Relaxed structures from a DFT study of Sb on Al's site in MgAl2O4 (Fd-3m)

They can include metastable forms and reference structures, such as a clean host or a free molecule. Learned potentials proposed many of the starting structures, and made any amorphous part.

A periodic cell (Al23Mg12O48Sb, charge +2), relaxed in r2SCAN with forces of up to 0.25 eV/Å left:
84
Lattice="-8.0847 -4.0424 4.0424 -4.0424 4.0424 8.0847 -4.0424 8.0847 -4.0424" pbc="T T T"
Al -4.023 6.141 -1.941
O -5.918 6.163 -1.921
O -9.984 3.948 -0.099
O -4.144 6.176 -0.085
O -5.952 7.961 -0.113
Al -2.021 2.022 0.011
Al -8.063 4.042 -0.02
Al -6.061 6.064 -0.001
O -3.923 1.91 0.112
O -6.171 4.166 0.113
O -7.978 5.952 0.085
Mg -7.048 1.005 1.016
Mg -11.127 5.068 0.998
Mg -7.033 9.138 0.954
O -3.924 0.103 1.908
O -10.221 1.902 1.904
O -2.132 1.909 1.914
O -7.984 4.137 1.901
Al -8.1 5.987 1.942
O -6.205 5.964 1.92
Al -2.025 0.009 2.015
Al -4.04 2.021 2.021
Al -6.056 4.033 2.027
O -8.181 -0.097 2.133
Al -10.029 0.01 2.096
O -5.949 2.133 2.129
O -12.224 3.948 2.141
O -4.157 3.939 2.134
O -9.988 6.183 2.137
O -8.194 7.975 2.083
Mg -5.056 -1.005 3.007
Mg -9.081 3.017 3.044
Mg -4.995 7.032 2.992
O -8.2 -1.904 3.926
O -9.992 -0.097 3.944
O -4.157 2.132 3.93
O -5.954 3.927 3.934
O -8.195 6.126 3.928
O -10.042 7.975 3.931
Al -8.083 0 4.042
Al -6.06 2.021 4.032
Al -4.038 4.042 4.04
Al -10.182 5.988 4.025
Sb -8.082 8.084 4.041
O -6.173 0.097 4.14
Al -12.144 4.042 4.061
O -10.224 4.137 4.141
O -12.039 5.952 4.146
O -7.966 1.904 4.159
O -6.124 8.195 4.153
O -7.969 10.043 4.157
Mg -11.109 1.004 5.077
Mg -7.033 5.007 5.092
Mg -11.171 9.138 5.092
O -10.204 5.964 5.919
Al -6.136 -0.01 5.989
O -7.985 0.097 5.951
O -6.164 1.881 5.961
O -12.012 4.166 5.954
O -3.932 4.157 5.956
O -7.971 8.195 6
Al -8.093 2.02 6.065
Al -10.098 4.034 6.069
Al -12.124 6.064 6.063
O -9.997 2.134 6.176
O -8.191 3.927 6.171
O -14.045 6.163 6.207
O -5.959 6.204 6.165
O -12.239 7.961 6.173
Mg -5.09 3.077 7.035
Mg -9.118 -1.004 7.068
Mg -9.132 7.032 7.13
O -8.195 2.133 7.968
O -9.992 3.939 7.968
O -12.21 6.175 7.979
Al -10.104 2.021 8.085
Al -8.086 4.043 8.088
Al -14.066 6.14 8.102
O -10.217 0.103 8.201
O -12.013 1.91 8.201
O -6.17 4.157 8.193
O -10.211 1.909 9.993
Al -10.11 0.009 10.1
Al -12.115 2.021 10.104

A periodic cell (Al23Mg12O48Sb), relaxed in r2SCAN:
84
Lattice="-8.0847 -4.0424 4.0424 -4.0424 4.0424 8.0847 -4.0424 8.0847 -4.0424" pbc="T T T"
Al -6.064 8.089 -2.01
O -5.912 6.168 -1.921
Al -3.977 6.154 -1.923
O -9.924 3.981 -0.124
O -5.983 7.963 -0.1
Al -2.017 2.029 0.008
Al -8.029 4.047 -0.043
O -7.95 5.918 0.047
Al -6.058 6.068 0.006
O -4.164 6.217 -0.037
O -3.924 1.91 0.122
O -6.133 4.172 0.113
Mg -7.073 1.016 1.021
Mg -11.162 4.978 0.966
Mg -7.065 9.118 0.989
O -3.93 0.108 1.92
O -2.133 1.915 1.922
O -7.95 4.116 1.855
Al -8.139 5.986 1.934
O -6.203 5.968 1.932
O -8.288 7.876 1.854
O -10.145 1.982 1.982
Al -4.037 2.026 2.027
Al -6.052 4.048 2.023
Al -10.024 0.066 2.103
O -5.941 2.138 2.133
O -4.144 3.944 2.135
O -10.056 6.108 2.072
O -8.149 -0.105 2.173
O -12.252 3.981 2.204
Mg -5.051 -1.006 3.044
Mg -5.022 7.061 3.035
Mg -9.041 3.111 3.086
O -8.289 5.906 3.838
O -10.273 7.875 3.839
O -8.202 -1.931 3.925
O -4.15 2.143 3.933
O -5.94 3.933 3.938
O -9.954 -0.105 3.977
Al -8.081 0.005 4.046
Al -6.056 2.023 4.046
Al -4.03 4.047 4.042
Al -10.194 5.985 3.988
Sb -8.084 8.097 4.04
O -6.208 0.114 4.116
Al -12.171 4.047 4.098
O -7.956 1.94 4.171
O -10.273 4.116 4.178
O -12.081 5.918 4.178
O -5.899 8.3 4.254
O -7.864 10.298 4.263
Mg -11.106 1.016 5.055
Mg -7.059 5.027 5.068
Mg -11.139 9.118 5.062
O -8.011 0.114 5.919
O -10.196 5.969 5.925
Al -6.137 -0.061 5.99
O -6.154 1.883 5.974
O -12.015 4.172 5.995
O -3.926 4.162 5.951
Al -8.082 2.023 6.071
Al -10.105 4.048 6.076
Al -12.122 6.068 6.07
O -12.228 7.963 6.144
Al -14.137 8.089 6.064
O -9.995 2.138 6.187
O -8.189 3.933 6.187
O -14.049 6.168 6.215
O -5.963 6.21 6.165
O -7.873 8.3 6.229
Mg -9.084 -1.006 7.076
Mg -5.059 3.07 7.069
Mg -9.093 7.061 7.106
O -8.195 2.143 7.978
O -9.993 3.944 7.983
O -12.165 6.217 7.963
Al -10.1 2.026 8.091
Al -8.086 4.047 8.098
O -10.207 0.108 8.198
O -12.006 1.91 8.203
O -6.177 4.162 8.201
Al -14.051 6.154 8.15
O -10.206 1.915 9.994
Al -12.119 2.029 10.11

A periodic cell (Al23Mg12O48Sb, charge -2), relaxed in r2SCAN with forces of up to 0.17 eV/Å left:
84
Lattice="-8.0847 -4.0424 4.0424 -4.0424 4.0424 8.0847 -4.0424 8.0847 -4.0424" pbc="T T T"
Al -6.082 8.107 -1.978
O -5.911 6.215 -1.927
Al -3.926 6.276 -1.893
O -3.796 4.424 -1.828
O -9.778 4.089 -0.203
Al -7.941 4.05 -0.131
Al -2.013 2.023 -0.008
O -6.054 4.171 0.047
O -7.901 5.905 0.007
Al -6.057 6.071 0.007
O -4.214 6.24 0.008
O -6.062 7.97 -0.034
O -3.924 1.917 0.1
Mg -11.235 4.79 0.891
Mg -7.086 1.04 1.014
Mg -7.141 9.095 1.1
O -7.871 4.01 1.707
O -3.941 0.113 1.914
O -2.157 1.929 1.919
Al -8.185 5.866 1.909
O -6.205 5.925 1.941
O -8.317 7.724 1.856
Al -4.038 2.026 2.026
Al -6.032 4.031 1.989
O -10.151 6.028 1.972
Al -10.02 0.151 2.108
O -10.043 2.064 2.08
O -5.918 2.122 2.134
O -4.132 3.939 2.136
O -8.142 -0.103 2.175
O -12.329 4.089 2.349
Mg -5.047 -1.032 3.053
Mg -5.132 7.088 3.112
Mg -8.964 3.303 3.161
O -8.489 5.33 3.636
O -10.288 7.719 3.805
O -8.207 -1.945 3.918
O -5.945 3.938 3.939
Al -10.219 5.864 3.941
O -9.949 -0.104 3.986
Al -8.081 0.005 4.044
O -4.149 2.134 3.952
O -6.209 0.11 4.108
Al -6.06 2.029 4.06
Al -4.046 4.047 4.055
Sb -8.092 8.084 4.053
O -7.951 1.951 4.174
Al -12.26 4.05 4.189
O -12.123 5.901 4.228
O -10.419 4.01 4.255
O -7.664 10.852 4.463
Mg -11.112 1.039 5.038
Mg -7.14 5.145 4.989
Mg -11.029 9.096 4.985
O -8.019 0.111 5.914
O -10.188 5.925 5.922
Al -6.143 -0.146 5.983
O -6.155 1.858 5.972
O -3.929 4.154 5.955
Al -14.106 8.106 6.045
Al -8.067 2.028 6.066
Al -10.139 4.03 6.095
O -12.08 4.17 6.076
Al -12.121 6.07 6.07
O -12.161 7.97 6.066
O -9.994 2.122 6.208
O -8.189 3.938 6.181
O -14.057 6.214 6.218
O -5.966 6.234 6.161
Mg -9.015 7.086 6.996
Mg -9.07 -1.03 7.08
Mg -4.975 2.937 7.154
O -12.123 6.237 7.914
O -8.175 2.134 7.977
O -9.99 3.939 7.995
Al -10.101 2.026 8.088
Al -8.071 4.047 8.08
O -10.212 0.112 8.186
O -12.027 1.917 8.202
O -6.172 4.154 8.198
Al -14.023 6.273 8.2
O -13.977 4.417 8.328
O -10.209 1.928 9.968
Al -12.136 2.022 10.112

A periodic cell (Al23Mg12O48Sb, charge -4), relaxed in r2SCAN with forces of up to 0.10 eV/Å left:
84
Lattice="-8.0847 -4.0424 4.0424 -4.0424 4.0424 8.0847 -4.0424 8.0847 -4.0424" pbc="T T T"
Al -6.104 8.097 -1.956
O -5.907 6.218 -1.917
Al -3.935 6.244 -1.879
O -3.631 4.509 -1.399
Al -7.908 4.02 -0.165
O -9.767 4.076 -0.223
O -7.857 5.81 -0.089
Al -2.007 2.001 -0.006
O -6.026 4.12 0.018
Al -6.064 6.061 -0.01
O -6.111 8.003 -0.032
O -3.931 1.906 0.084
O -4.27 6.322 0.069
Mg -11.253 4.727 0.873
Mg -7.1 1.028 1.015
Mg -7.227 9.031 1.231
O -8.528 7.615 1.357
O -7.865 4.009 1.686
O -3.963 0.111 1.915
O -2.168 1.913 1.917
Al -6.031 4.032 1.944
O -10.201 5.933 1.948
Al -8.196 5.889 1.863
O -6.216 5.9 1.888
Al -4.047 2.023 2.022
O -5.927 2.136 2.118
O -10.032 2.163 2.092
O -4.13 3.936 2.123
O -8.152 -0.108 2.188
Al -10.011 0.196 2.182
O -12.358 4.08 2.344
Mg -5.283 7.133 3.135
Mg -5.012 -0.993 3.192
Mg -8.975 3.373 3.16
O -8.516 5.344 3.614
O -10.332 7.674 3.651
O -8.193 -1.986 3.911
O -5.959 3.959 3.92
Al -10.251 5.866 3.897
Al -8.095 0.009 4.04
O -6.322 0.176 4.009
Al -6.092 2.052 4.043
O -4.166 2.144 3.957
Al -4.059 4.054 4.044
Sb -8.038 8.074 4.003
O -9.873 -0.158 4.064
O -7.996 2.001 4.167
Al -12.313 4.073 4.193
O -12.154 5.905 4.214
O -10.458 4.023 4.26
O -7.669 10.835 4.456
Mg -11.167 1.01 4.906
Mg -10.912 9.045 4.93
Mg -7.163 5.196 4.972
Al -6.18 -0.183 5.896
O -8.039 0.122 5.892
O -6.183 1.879 5.939
O -3.928 4.153 5.945
O -10.222 5.915 5.907
Al -8.093 2.035 6.047
O -12.136 7.96 6.02
Al -14.083 8.115 6.034
Al -10.181 4.029 6.085
O -12.129 4.177 6.094
Al -12.135 6.069 6.057
O -10.028 2.115 6.187
O -8.212 3.948 6.175
O -14.042 6.231 6.208
O -5.961 6.215 6.184
Mg -8.95 7.131 6.855
Mg -9.087 -1.018 7.065
Mg -4.972 2.903 7.137
O -12.111 6.234 7.902
O -8.171 2.121 7.962
O -10.005 3.929 7.986
Al -10.115 2.03 8.083
Al -8.082 4.042 8.077
O -10.221 0.13 8.177
O -12.057 1.936 8.198
O -6.18 4.132 8.199
Al -14.015 6.281 8.217
O -13.922 4.475 8.471
O -10.2 1.945 9.979
Al -12.136 2.024 10.114

A periodic cell (Al23Mg12O48Sb, charge -3, atomic moments summing to 0.6 μB), relaxed in r2SCAN:
84
Lattice="-8.0847 -4.0424 4.0424 -4.0424 4.0424 8.0847 -4.0424 8.0847 -4.0424" pbc="T T T"
Al -6.088 8.106 -1.963
O -5.911 6.227 -1.906
Al -3.913 6.275 -1.876
O -3.691 4.466 -1.715
Al -7.924 4.048 -0.15
O -9.769 4.081 -0.214
Al -2.009 2.019 -0.007
O -6.035 4.162 0.032
O -7.894 5.884 -0.015
Al -6.059 6.072 0.007
O -4.225 6.257 0.033
O -6.083 7.98 -0.019
O -3.925 1.922 0.089
Mg -11.246 4.75 0.878
Mg -7.099 1.037 1.009
Mg -7.177 9.071 1.17
O -7.86 4.015 1.696
O -8.414 7.683 1.747
O -3.946 0.119 1.914
O -2.155 1.929 1.922
Al -8.203 5.87 1.892
O -6.21 5.92 1.926
O -10.174 5.964 1.945
Al -4.037 2.028 2.024
Al -6.028 4.035 1.974
Al -9.982 0.19 2.139
O -10.019 2.13 2.101
O -5.917 2.126 2.129
O -4.128 3.937 2.137
O -8.114 -0.111 2.201
O -12.34 4.085 2.358
Mg -5.04 -1.028 3.068
Mg -5.199 7.11 3.145
Mg -8.952 3.346 3.172
O -8.499 5.343 3.628
O -10.404 7.671 3.7
O -8.202 -1.962 3.921
O -5.947 3.949 3.934
Al -10.239 5.863 3.924
O -9.918 -0.112 4.01
Al -8.077 0.005 4.044
O -4.15 2.133 3.959
O -6.234 0.12 4.081
Al -6.064 2.035 4.057
Al -4.047 4.047 4.059
Sb -8.124 8.092 4.085
O -7.954 1.971 4.169
Al -12.28 4.048 4.206
O -12.148 5.88 4.237
O -10.432 4.011 4.266
O -7.658 10.838 4.47
Mg -11.116 1.035 5.021
Mg -7.146 5.18 4.985
Mg -10.949 9.066 4.954
Al -6.173 -0.182 5.949
O -8.043 0.12 5.885
O -10.209 5.911 5.921
O -6.165 1.867 5.958
O -3.924 4.145 5.958
O -12.147 7.976 6.046
Al -14.09 8.102 6.039
Al -8.067 2.032 6.062
Al -10.153 4.031 6.099
O -12.096 4.158 6.094
Al -12.122 6.067 6.071
O -9.996 2.123 6.208
O -8.192 3.946 6.179
O -14.041 6.218 6.221
O -5.949 6.227 6.175
Mg -8.985 7.114 6.918
Mg -9.052 -1.027 7.084
Mg -4.973 2.911 7.159
O -12.099 6.254 7.906
O -8.164 2.13 7.977
O -9.988 3.933 7.999
Al -10.098 2.024 8.09
Al -8.067 4.047 8.078
O -10.21 0.115 8.181
O -12.033 1.919 8.202
O -6.168 4.148 8.203
Al -14.007 6.268 8.214
O -13.865 4.454 8.424
O -10.203 1.926 9.97
Al -12.131 2.016 10.116

A periodic cell (Al23Mg12O48Sb, charge -1, atomic moments summing to 0.6 μB), relaxed in r2SCAN with forces of up to 0.10 eV/Å left:
84
Lattice="-8.0847 -4.0424 4.0424 -4.0424 4.0424 8.0847 -4.0424 8.0847 -4.0424" pbc="T T T"
Al -6.075 8.095 -1.994
O -5.911 6.19 -1.923
Al -3.947 6.214 -1.903
O -3.817 4.349 -1.837
O -9.847 4.036 -0.162
Al -7.98 4.048 -0.094
O -6.027 7.967 -0.069
Al -2.019 2.027 0
O -7.925 5.908 0.022
Al -6.058 6.069 0.006
O -4.19 6.229 -0.01
O -3.927 1.914 0.111
O -6.089 4.17 0.081
Mg -11.207 4.876 0.921
Mg -7.08 1.028 1.018
Mg -7.104 9.108 1.047
O -7.913 4.061 1.774
O -8.301 7.789 1.846
O -3.938 0.111 1.916
O -2.144 1.92 1.92
Al -8.169 5.924 1.915
O -6.205 5.947 1.934
O -10.084 2.027 2.043
Al -4.037 2.026 2.027
Al -6.042 4.042 2.005
O -10.117 6.066 2.011
Al -10.023 0.112 2.105
O -5.93 2.131 2.134
O -4.137 3.941 2.137
O -8.144 -0.106 2.176
O -12.289 4.036 2.281
Mg -5.05 -1.019 3.05
Mg -8.996 3.216 3.132
Mg -5.079 7.073 3.073
O -8.4 5.621 3.727
O -10.281 7.789 3.827
O -8.207 -1.938 3.92
O -4.148 2.138 3.942
O -5.943 3.935 3.939
O -9.951 -0.106 3.984
Al -8.08 0.005 4.047
Al -4.038 4.047 4.049
Al -10.212 5.924 3.959
Sb -8.083 8.093 4.045
O -6.209 0.115 4.112
Al -6.056 2.025 4.053
Al -12.221 4.048 4.147
O -7.952 1.947 4.175
O -10.353 4.061 4.215
O -12.106 5.908 4.202
O -7.756 10.565 4.371
Mg -11.109 1.028 5.047
Mg -7.09 5.08 5.037
Mg -11.08 9.108 5.024
O -8.016 0.115 5.919
O -10.193 5.947 5.923
Al -6.138 -0.104 5.99
O -6.152 1.866 5.976
O -12.046 4.17 6.039
O -3.929 4.159 5.954
Al -8.074 2.025 6.071
Al -10.122 4.042 6.086
Al -12.121 6.069 6.07
O -12.197 7.967 6.1
Al -14.122 8.095 6.053
O -9.994 2.132 6.197
O -8.188 3.934 6.184
O -14.05 6.19 6.216
O -5.966 6.228 6.161
Mg -9.055 7.073 7.048
Mg -9.078 -1.019 7.078
Mg -5.026 3.012 7.101
O -12.138 6.229 7.937
O -8.185 2.138 7.979
O -9.99 3.941 7.991
Al -10.101 2.026 8.09
Al -8.078 4.047 8.09
O -10.211 0.111 8.19
O -12.017 1.914 8.201
O -6.174 4.159 8.198
Al -14.03 6.214 8.181
O -13.965 4.349 8.31
O -10.208 1.92 9.983
Al -12.127 2.027 10.109

A periodic cell (Al23Mg12O48Sb, charge +1, atomic moments summing to 0.9 μB), relaxed in r2SCAN with forces of up to 0.10 eV/Å left:
84
Lattice="-8.0847 -4.0424 4.0424 -4.0424 4.0424 8.0847 -4.0424 8.0847 -4.0424" pbc="T T T"
Al -4 6.142 -1.935
O -5.915 6.164 -1.922
O -9.959 3.961 -0.114
O -4.155 6.193 -0.063
O -5.967 7.96 -0.111
Al -2.022 2.021 0.007
Al -8.051 4.042 -0.033
Al -6.062 6.064 0
O -3.927 1.907 0.114
O -6.156 4.167 0.111
O -7.967 5.934 0.063
Mg -7.06 1.008 1.016
Mg -11.145 5.029 0.98
Mg -7.047 9.128 0.967
O -3.928 0.103 1.911
O -10.183 1.941 1.942
O -2.134 1.91 1.915
O -7.969 4.124 1.876
Al -8.123 5.985 1.936
O -6.208 5.963 1.922
Al -2.024 0.004 2.02
Al -4.04 2.021 2.021
Al -6.056 4.038 2.022
O -8.246 7.922 1.955
Al -10.028 0.038 2.097
O -5.946 2.133 2.127
O -4.152 3.939 2.131
O -10.025 6.144 2.1
O -8.165 -0.105 2.15
O -12.239 3.961 2.166
Mg -5.056 -1.008 3.02
Mg -5.008 7.042 3.006
Mg -9.063 3.056 3.062
O -8.204 -1.917 3.921
O -4.154 2.136 3.928
O -5.947 3.929 3.933
O -8.249 5.996 3.876
O -10.171 7.922 3.879
O -9.974 -0.105 3.96
Al -8.083 0 4.042
Al -6.059 2.021 4.035
Al -4.035 4.043 4.037
Al -10.19 5.985 4.001
Sb -8.084 8.085 4.042
O -6.191 0.105 4.124
Al -12.158 4.042 4.075
O -7.961 1.917 4.163
O -10.249 4.124 4.156
O -12.062 5.934 4.157
O -5.996 8.248 4.205
O -7.916 10.174 4.209
Mg -11.109 1.008 5.065
Mg -7.045 5.015 5.08
Mg -11.158 9.128 5.078
O -8 0.105 5.934
O -3.931 4.156 5.949
O -10.203 5.963 5.917
Al -6.137 -0.038 5.988
O -6.162 1.879 5.963
O -12.014 4.167 5.969
Al -8.089 2.021 6.066
Al -10.103 4.039 6.069
Al -12.125 6.064 6.063
O -7.919 8.248 6.129
O -9.998 2.133 6.178
O -8.192 3.929 6.177
O -14.047 6.164 6.209
O -5.961 6.206 6.164
O -12.236 7.96 6.158
Mg -5.077 3.07 7.047
Mg -9.105 -1.008 7.068
Mg -9.118 7.042 7.117
O -8.197 2.136 7.971
O -9.994 3.939 7.972
O -12.188 6.193 7.969
Al -10.104 2.021 8.085
Al -8.088 4.043 8.09
Al -14.061 6.142 8.125
O -10.213 0.103 8.197
O -12.011 1.907 8.198
O -6.175 4.156 8.194
O -10.21 1.91 9.991
Al -10.105 0.004 10.1
Al -12.118 2.021 10.103

A periodic cell (Al23Mg12O48Sb, charge -3, atomic moments summing to 0.6 μB), relaxed in r2SCAN with forces of up to 0.11 eV/Å left:
84
Lattice="-8.0847 -4.0424 4.0424 -4.0424 4.0424 8.0847 -4.0424 8.0847 -4.0424" pbc="T T T"
O -5.932 6.257 -1.884
Al -3.921 6.295 -1.866
O -3.677 4.496 -1.656
O -9.782 4.074 -0.211
Al -7.943 4.051 -0.132
Al -2.008 2.034 -0.009
O -6.051 4.176 0.041
O -7.911 5.902 0.004
Al -6.076 6.086 0.013
O -4.24 6.269 0.047
O -6.089 7.993 -0.014
O -3.928 1.935 0.086
Mg -11.242 4.759 0.877
Mg -7.081 1.047 1.011
Mg -7.181 9.084 1.148
O -7.863 4.027 1.705
O -8.385 7.727 1.823
O -3.951 0.136 1.913
O -2.153 1.945 1.924
Al -8.207 5.897 1.907
O -6.222 5.939 1.946
O -10.154 5.976 1.93
Al -4.037 2.045 2.019
Al -6.036 4.051 1.981
Al -2.052 0.039 2.088
Al -9.982 0.192 2.124
O -10.01 2.129 2.079
O -5.917 2.141 2.13
O -4.132 3.952 2.135
O -8.116 -0.103 2.182
O -12.337 4.097 2.359
Mg -5.041 -1.026 3.052
Mg -8.955 3.348 3.165
Mg -5.184 7.102 3.15
O -8.502 5.353 3.635
O -10.478 7.647 3.682
O -8.196 -1.955 3.914
O -5.948 3.96 3.939
Al -10.254 5.851 3.935
O -9.908 -0.107 4.002
Al -8.071 0.013 4.035
O -4.154 2.145 3.954
O -6.218 0.125 4.08
Al -6.064 2.046 4.055
Al -4.046 4.053 4.058
O -7.949 1.979 4.162
Al -12.289 4.049 4.215
O -10.436 4.004 4.264
O -12.169 5.869 4.252
Sb -8.322 8.095 4.293
O -7.672 10.832 4.466
Mg -11.116 1.037 5.006
Mg -7.163 5.18 5.003
Mg -10.95 9.063 4.976
Al -6.159 -0.169 5.948
O -8.042 0.131 5.868
O -10.238 5.889 5.942
O -6.159 1.871 5.957
O -3.928 4.144 5.961
Al -14.097 8.096 6.045
Al -8.066 2.03 6.06
Al -10.163 4.023 6.103
O -12.105 4.148 6.101
Al -12.137 6.056 6.085
O -12.16 7.967 6.062
O -9.997 2.121 6.209
O -8.197 3.94 6.185
O -14.067 6.205 6.234
O -5.948 6.232 6.168
Mg -9.011 7.124 6.916
Mg -9.027 -1.014 7.087
Mg -4.997 2.925 7.171
O -12.122 6.241 7.921
O -8.161 2.129 7.981
O -9.988 3.929 8.003
Al -10.092 2.019 8.094
Al -8.07 4.053 8.081
O -10.207 0.111 8.185
O -12.027 1.917 8.205
O -6.173 4.166 8.207
Al -14.027 6.248 8.211
O -13.946 4.418 8.392
O -10.205 1.921 9.973
Al -12.132 2.017 10.114

A periodic cell (Al23Mg12O48Sb, charge -4), relaxed in r2SCAN with forces of up to 0.13 eV/Å left:
84
Lattice="-8.0847 -4.0424 4.0424 -4.0424 4.0424 8.0847 -4.0424 8.0847 -4.0424" pbc="T T T"
O -5.92 6.207 -1.898
Al -3.909 6.25 -1.868
Al -6.094 8.094 -1.937
O -3.691 4.436 -1.797
O -9.785 4.085 -0.209
Al -7.932 4.069 -0.165
Al -2.021 2.007 0.02
O -6.036 4.164 0.028
O -7.91 5.892 -0.008
Al -6.066 6.058 0.018
O -4.222 6.224 0.038
O -6.101 7.951 0.011
O -3.933 1.919 0.106
Mg -11.263 4.714 0.903
Mg -7.247 1.001 0.987
Mg -7.174 9.047 1.255
O -7.88 4.006 1.696
O -8.504 7.642 1.747
O -3.954 0.113 1.934
Al -8.232 5.843 1.895
O -6.216 5.89 1.918
O -2.155 1.927 1.955
Al -4.05 2.013 2.048
Al -6.045 4.015 1.97
O -10.196 5.92 1.97
O -10.065 2.15 2.149
O -5.95 2.1 2.126
Al -9.979 0.185 2.152
O -4.144 3.913 2.151
O -8.083 -0.168 2.287
O -12.357 4.06 2.381
Mg -5.069 -1.021 3.081
Mg -8.978 3.362 3.183
Mg -5.293 7.159 3.18
O -8.507 5.348 3.642
O -10.714 7.637 3.653
O -5.959 3.932 3.937
Al -10.259 5.893 3.937
Sb -7.998 8.15 3.866
O -8.228 -1.996 3.961
O -9.956 -0.121 4.01
O -4.167 2.11 3.983
Al -8.105 -0.003 4.063
O -6.26 0.115 4.114
Al -6.087 2.022 4.06
Al -4.059 4.038 4.07
O -7.973 1.99 4.161
Al -12.285 4.02 4.233
O -10.439 4.014 4.288
O -12.198 5.818 4.271
O -7.665 10.826 4.483
Mg -10.919 9.059 4.915
Mg -7.142 5.178 4.978
Mg -11.121 1.024 5.063
O -8.122 0.159 5.846
O -10.205 5.934 5.909
Al -6.247 -0.185 5.979
O -6.21 1.874 5.967
O -3.932 4.136 5.968
O -12.148 8.023 6.038
Al -14.079 8.115 6.038
Al -8.098 2.051 6.059
Al -10.178 4.045 6.114
O -12.098 4.144 6.12
Al -12.122 6.086 6.064
O -10.017 2.141 6.221
O -8.212 3.962 6.19
O -5.962 6.208 6.192
O -14.007 6.26 6.209
Mg -8.982 7.125 6.912
Mg -8.973 -1.004 7.137
Mg -4.975 2.882 7.161
O -12.052 6.32 7.865
O -8.188 2.147 7.982
O -10.013 3.946 8.016
Al -10.126 2.034 8.098
Al -8.088 4.047 8.095
O -10.223 0.123 8.18
O -12.061 1.913 8.215
O -6.183 4.135 8.221
Al -14.003 6.251 8.19
O -13.528 4.526 8.547
O -10.218 1.923 9.979
Al -12.148 2 10.142
